DFT results

- hexagonal V6AlSiC4 (P-6m2): PET-OMat-S (machine-learned potential) elastic constant C44 165.2 GPa
- monoclinic ordered Sn0.5GeSi1.5N4 (C2): PET-OMat-S (machine-learned potential) volume 11.3 Å³ per atom
- cubic Sn (Fm-3m): PET-OMat-S (machine-learned potential) shear modulus (Hill average) 7.53 GPa, Young's modulus (Hill average) 21.45 GPa, elastic constant C11 51.77 GPa, elastic constant C12 44.04 GPa, elastic constant C44 11.75 GPa [experiment: Sn (I41/amd): Young's modulus 55 GPa (298 K); Sn (β (tetragonal), I41/amd): shear modulus 20.6 GPa]
- tetragonal NbN (I41md), under biaxial strain of -2.25% in the (001) plane, other dimensions fixed: GGA-PBE mean distance to the nearest neighbour 2.185 Å, shortest distance from N to its first shell of neighbours 2.185 Å, longest distance from N to its first shell of neighbours 2.240 Å
- L12 Pd3Au: GGA-PBEsol density of states within about 0.2 eV of the Fermi level 1.255 states/eV per atom, mean Fermi velocity 2.962 10⁵ m/s
- monoclinic Ag3Cu3Sn2 (Pm), uniaxial [001] strain of +2%: PET-MAD-S 1.6 (machine-learned potential) energy relative to the unstrained cell 1.260 meV/atom, uniaxial stress, positive in tension 1.097 GPa
- tetragonal FeMn3Zn4 (P4/mmm): PET-OMat-S (machine-learned potential) lowest optical phonon at the zone centre (negative if imaginary) 127.8 cm⁻¹
- orthorhombic TiVO4 (Pmc21), +2% biaxial strain parallel to (001): GGA-PBE volume 16.9 Å³ per atom
- tetragonal ordered Cd1.5Mg0.5GeO3 (P4mm): rVV10 (remark: doubtful) density of states within about 0.4 eV of the Fermi level 0.098 states/eV per atom
- beta-HgS (F-43m): SevenNet-0 (machine-learned potential) shear modulus (Hill average) 8.35 GPa, Young's modulus (Hill average) 23.59 GPa, elastic constant C11 50.88 GPa, elastic constant C12 42.07 GPa, elastic constant C44 12.79 GPa, Poisson's ratio (Hill average) 0.413 [experiment: C11 81.3 GPa (cubic), C12 62.2 GPa (cubic), C44 26.4 GPa (cubic)]
- L12 Fe3Pd (Pm-3m), at 3 gigapascals: PET-OMat-S (machine-learned potential) volume 12.6 Å³ per atom [experiment: Fe3Pd (Pm-3m) at ambient pressure: volume 13.91 Å³/atom (diffraction)]
- tetragonal RbKHgO2 (I4mm), +2.4% axial strain along [001] at fixed cross-section: GGA-PBE lowest optical phonon at the zone centre (negative if imaginary) 62.63 cm⁻¹, mean electronic relative permittivity 2.998, long-wavelength refractive index (mean over directions) 1.732
- MnP-type GeNi: GGA-PBEsol density of states within about 0.2 eV of the Fermi level 0.271 states/eV per atom, melting point 1095 K [experiment: melting point 850 °C]
- MgCd2ZnS4 (P3m1), +1% biaxial strain in the (0001) plane: PBEsol+D3(BJ) calculated smallest direct gap 1.511 eV
- hexagonal LaCeBr6 (P-6), uniaxial [11-20] strain of -2%: GGA-PBE net magnetic moment 0.12 μB per atom
- InGaNAs (Pmm2): GGA-PBE (remark: without LO-TO splitting) highest zone-center phonon frequency 424 cm⁻¹
- tetragonal SrPbTi2O6 (P4mm): PW91 (remark: doubtful: it includes the strain energy of another functional's geometry) formation energy -2.74 eV per atom
- W3MoSe8 (P-6m2), +1% biaxial strain in the (0001) plane, other dimensions held: GFN1-xTB (tight binding) mean electron effective mass 1.01 electron masses
- CrSBr, sheet: GGA-PBE largest spin moment on one atom 2.921 μB
- TiSnS3Se, sheet, +2% biaxial strain in its plane: GGA-PBE (remark: doubtful) work function 6.19 eV
- B2 CoFe (Pm-3m): RPBE density of states within about 0.2 eV of the Fermi level 0.809 states/eV per atom, mean Fermi velocity 3.923 10⁵ m/s, spin polarisation near the Fermi level -64.61 %, largest spin moment on one atom 2.674 μB [experiment: ordered moment 2.8 μB (for Fe, ordered alloy, approximate, neutron diffraction and magnetization)]
- BaIn4 (I4/mmm): WC density of states within about 0.2 eV of the Fermi level 0.258 states/eV per atom
- ordered WSe1.5S0.5, sheet: GGA-PBE hole mass (harmonic mean over directions) 0.446 m_e
- cubic Li2CdPb (Fm-3m): GGA-PBE (remark: without LO-TO splitting) highest zone-center phonon frequency 291 cm⁻¹
- wurtzite InAs: GFN1-xTB (tight binding) shear modulus (Hill average) 14.67 GPa, Young's modulus (Hill average) 40.31 GPa, elastic constant C11 73.50 GPa, elastic constant C12 44.45 GPa, elastic constant C13 37.86 GPa, elastic constant C33 90.93 GPa [experiment: InAs (F-43m): Young's modulus 74 GPa; InAs (zincblende, F-43m): shear modulus 31.4 GPa (isotropic polycrystal average)]
- orthorhombic ordered Ge0.0625Si0.9375 (Amm2): PET-OMAD-S (machine-learned potential) volume 20.2 Å³ per atom
- ScGaAlN3 (Imm2): MACE-MPA-0 (machine-learned potential) formation energy -1.02 eV per atom
- hexagonal CoCu (P-6m2): GGA-PBEsol volume 10.9 Å³ per atom
- orthorhombic PtNiCu2Al4 (Pmm2), +2.25% [001]/[010] shear strain: GGA-PBE (remark: doubtful) shear stress 0.483 GPa
- tetragonal ordered In0.5Al0.5P (P-4m2): GLLB-SC mean electron effective mass 0.33 electron masses
- HfMn3Fe3SiGe5 (P2), +0.8% biaxial strain in the (100) plane: GGA-PBEsol longest distance from Ge to its first shell of neighbours 3.152 Å, strain normal to the (100) plane -0.440 %
- tetragonal Co3PtNiSi5 (P4mm): GGA-PBEsol density of states within about 0.2 eV of the Fermi level 0.672 states/eV per atom, spin polarisation near the Fermi level -42.47 %, largest spin moment on one atom 0.548 μB